Simulation summary

- delta-Al3Ni2 [P-3m1]: r2SCAN+rVV10 density of states within about 0.2 eV of the Fermi level 0.233 states/eV per atom
- Rh₂PtCoAl₄ [R3̄m, #166]: OFR2 density of states within about 0.2 eV of the Fermi level 0.289 states/eV per atom, spin polarisation near the Fermi level 38.34 %, largest spin moment on one atom 1.029 μB
- Ti₂MoAl [P4₂/mmc, #131]: r2SCAN meta-GGA density of states within about 0.2 eV of the Fermi level 1.329 states/eV per atom
- In2GaAs2Sb [P3m1], +1.6% uniaxial strain along [0001], other dimensions held: r2SCAN meta-GGA density of states within about 0.2 eV of the Fermi level 0.049 states/eV per atom, energy relative to the unstrained cell 2.488 meV/atom, uniaxial stress, positive in tension 1.714 GPa
- TaRuNiZn [F4̄3m, #216]: OFR2 density of states within about 0.2 eV of the Fermi level 0.730 states/eV per atom, mean Fermi velocity 3.427 10⁵ m/s
- PdIn₆ [P4/mmm, #123]: BEEF-vdW density of states within about 0.2 eV of the Fermi level 0.523 states/eV per atom
- Si₃C [R3m, #160]: HSE06 hybrid DFT density of states within about 0.2 eV of the Fermi level 0.126 states/eV per atom
- La₂Zr₃Zn₂ [R3m, #160]: HISS density of states within about 0.2 eV of the Fermi level 0.581 states/eV per atom
- TaCo₂Al [Fm3̄m, #225], biaxially strained by -2.25% in the (001) plane: DFT-LDA density of states within about 0.2 eV of the Fermi level 0.928 states/eV per atom, mean Fermi velocity 2.282 10⁵ m/s, spin polarisation near the Fermi level 10.40 %, largest spin moment on one atom 0.419 μB; vs measured: unstrained TaCo2Al (Fm-3m): ordered moment = 0.75 μB (for Co)
- FeNi₃Al₄ [P4/mmm, #123], biaxially strained by -1.2% in the (100) plane: HSE06 hybrid DFT density of states within about 0.2 eV of the Fermi level 0.227 states/eV per atom, energy relative to the unstrained cell 2.705 meV/atom, mean in-plane stress, positive in tension -2.910 GPa
- MnFeNi [Imm2, #44]: GGA-PBEsol (remark: doubtful) density of states within about 0.2 eV of the Fermi level 1.021 states/eV per atom, mean Fermi velocity 2.876 10⁵ m/s, shear modulus (Hill average) 129.4 GPa, Young's modulus (Hill average) 316.6 GPa, largest spin moment on one atom 1.861 μB, Poisson's ratio (Hill average) 0.223; vs measured: MnFeNi (alloy, Fm-3m): shear modulus = 76.1 GPa (293 K)
- ScTe [P63/mmc], at 1.5 GPa: GGA-PBEsol density of states within about 0.2 eV of the Fermi level 0.531 states/eV per atom